First-principles data

L10 NiCo was studied in r2SCAN, where its number of electrons in occupied 3d states per Co atom equals 7.7, its Co 3d-band center vs. EF (occupied states) equals -3.00 eV, its number of electrons in occupied 3d states per Ni atom equals 8.8 and its Ni 3d-band center vs. EF (occupied states) equals -2.42 eV. tetragonal VBaSi2O7 [I4/m, No. 87] was studied in r²SCAN+U, where its mass per unit volume equals 4.14 g/cm^3. In experiments on VBaSi2O7 (suzukiite), the density is 4 g/cm³. Within r2SCAN, Cr3Si-type SnMo3 is found to have a smallest molybdenum–molybdenum separation d_min of 2.55 Å and a shortest Mo–Sn distance of 2.85 Å. tetragonal Bi4Pt3RhSr2 [P-4m2, No. 115] was studied in r²SCAN+rVV10, where its number of electrons in occupied 4d states per Rh atom equals 8.6, its Rh 4d-band center vs. EF (occupied states) equals -1.93 eV, its number of electrons in occupied 5d states per Pt atom equals 9.2, its Pt 5d-band center vs. EF (occupied states) equals -3.31 eV, its number of electrons in occupied 6s states per Bi atom equals 1.8 and its Bi 6s-band center vs. EF (occupied states) equals -11.45 eV. tetragonal ordered Ba2Mg0.5Zn0.5 [P4/mmm, No. 123] was studied in r2SCAN, where its on-site magnetic moment m_Mg equals -0.07 μ_B. monoclinic CuTe (copper monotelluride) [C2/m, No. 12] was studied in r2SCAN, where its mean atomic volume equals 23.3 Å³ per atom. When CuTe (Pmmn) is measured, the volume is 22.45 Å³/atom (diffraction). Within r2SCAN, tetragonal PbPd5Sb [P4/mmm, No. 123] is found to have an electric field gradient Vzz at Pb of -1.37 ×10²¹ V/m², a ηQ(Pb) of 0.00, an electric field gradient Vzz at Sb of -2.22 ×10²¹ V/m², a ηQ(Sb) of 0.00, a Sb NQCC (absolute value) of 29.1 MHz and a highest ν_NQR(Sb) of 8.74 MHz. Within r2SCAN, monoclinic Y5PS5 [C2/m, No. 12] is found to have an average Bader volume of Y of 14.9 Å^3, an average Bader volume of P of 30.0 Å^3 and an average Bader volume of S of 30.4 Å^3.